Computed values

At the r2SCAN+rVV10 level, Rb2NaInI4 (P2/m) shows a m*_DOS (electrons) of 0.70 m₀, a Nc at 300 K of 1.5e+19 per cm³, a CB1–CB2 separation of 0.71 eV, an effective mass (holes) of 1.9 m₀, a density of states effective mass of holes of 2.4 m₀ and an effective density of states at the valence band edge at 300 K of 9.6e+19 per cm³. According to DFT-r2SCAN, CoTmC (P4_2/mmc, #131) has a plasma frequency ωp of 1.07 eV, a square root of the mean-square Fermi velocity of 1.56 ×10⁵ m/s, an interconnect figure of merit ρλ of 68.9 ×10⁻¹⁶ Ω m², a lowest plasma frequency ωp of 1.02 eV, a maximum plasma frequency of 1.10 eV and a ρ × λ (best axis) of 68.7 ×10⁻¹⁶ Ω m². According to r2SCAN+rVV10, InSrK2As2 (Pmc2_1, #26) has a plasma frequency ωp of 1.68 eV, a square root of the mean-square Fermi velocity of 4.03 ×10⁵ m/s, an interconnect figure of merit ρλ of 73.0 ×10⁻¹⁶ Ω m², a lowest plasma frequency ωp of 0.51 eV, a maximum plasma frequency of 2.62 eV and a ρ × λ (best axis) of 31.1 ×10⁻¹⁶ Ω m². According to DFT-r2SCAN, Pd2Ni2Ti2ZrAs4 (Pm, #6) has an orbital-resolved DOS at EF for Zr 4d (eV⁻¹ per Zr atom) of 0.31, an orbital-resolved DOS at EF for Ti 3d (eV⁻¹ per Ti atom) of 0.45, an orbital-resolved DOS at EF for Ni 3d (eV⁻¹ per Ni atom) of 0.19, an orbital-resolved DOS at EF for Pd 4d (eV⁻¹ per Pd atom) of 0.079, an orbital-resolved DOS at EF for As 4s (eV⁻¹ per As atom) of 0.005 and an orbital-resolved DOS at EF for As 4p (eV⁻¹ per As atom) of 0.066. At the DFT-r2SCAN level, HfSbAs (P4/nmm) shows a DOS(EF) (with SOC) of 0.41 per eV per atom. At the r2SCAN+rVV10 level, PtK2ICl3 (Amm2, #38) shows an a-axis hole mass mh,a of 0.63 m₀ and a hole eff. mass (c direction) of 22 m₀. As measured, C7H5BrClNO2 (P1) has a volume of 12.95 Å³/atom (298 K, diffraction). According to r2SCAN+rVV10, C7H5BrClNO2 (P1, #1) has an average volume per atom of 12.1 Å³/atom. At the r2SCAN+rVV10 level, SrLa2GaN (P4/mmm) shows an orbital-resolved DOS at EF for Sr 4d (eV⁻¹ per Sr atom) of 0.34, an orbital-resolved DOS at EF for La 5d (eV⁻¹ per La atom) of 0.57, an orbital-resolved DOS at EF for La 4f (eV⁻¹ per La atom) of 0.048, an orbital-resolved DOS at EF for Ga 4s (eV⁻¹ per Ga atom) of 0.009, an orbital-resolved DOS at EF for Ga 4p (eV⁻¹ per Ga atom) of 0.90 and an orbital-resolved DOS at EF for N 2p (eV⁻¹ per N atom) of 0.029. According to DFT-r2SCAN, FeMn3W2 (P6_3/mmc, #194) has a mean atoms-in-molecules (AIM) basin volume for W of 16.6 Å^3, a mean atoms-in-molecules (AIM) basin volume for Mn of 11.0 Å^3 and a mean atoms-in-molecules (AIM) basin volume for Fe of 11.9 Å^3. According to DFT-r2SCAN, Zn3AuY2 (Fmmm, #69) has a ρλ along the worst axis of 18.0 ×10⁻¹⁶ Ω m². At the DFT-r2SCAN level, Zn3IrCa3 (C2/m, #12) shows a reflectance at 450 nm of 54 %, a reflectance at 550 nm of 54 %, a reflectance at 633 nm of 58 % and a reflectance at 650 nm of 59 %. At the DFT-HSE06 level, RhNi3S6 (R3, #146) shows a calculated band-gap energy of 0.00 eV. According to r2SCAN+rVV10, C9H8Br2O3 (P2_1, #4) has a me*[010] of 2.4 m₀ and an effective mass of electrons along the crystallographic a axis of 2.9 m₀. According to r2SCAN+rVV10, Sr2Pd4InBi3 (P-4m2) has an unscreened Drude plasma frequency ħω_p of 4.37 eV, a lowest unscreened intraband plasma energy over electric-field directions of 3.20 eV, a lowest plasmon energy of 11.10 eV, a LSPR quality factor −ε′/ε″ (λ = 633 nm) of 0.92, a solar absorptivity of the opaque material of 39 % and a fraction of daylight transmitted by a 10-nm-thick film of 53 %. At the DFT-r2SCAN level, Sn4AgPt3Y2 (P-4m2, #115) shows an unscreened Drude plasma frequency ħω_p of 5.08 eV, a lowest unscreened intraband plasma energy over electric-field directions of 5.01 eV, a lowest plasmon energy of 13.46 eV, a solar absorptivity of the opaque material of 44 %, a fraction of daylight transmitted by a 10-nm-thick film of 32 % and a hyperbolic spectral bandwidth Δ(ħω) of 0.00 eV. According to DFT-r2SCAN, HoNi2Si2 (I4/mmm) has a mean atoms-in-molecules (AIM) basin volume for Ho of 15.0 Å^3, a mean atoms-in-molecules (AIM) basin volume for Ni of 13.7 Å^3 and a mean atoms-in-molecules (AIM) basin volume for Si of 15.3 Å^3.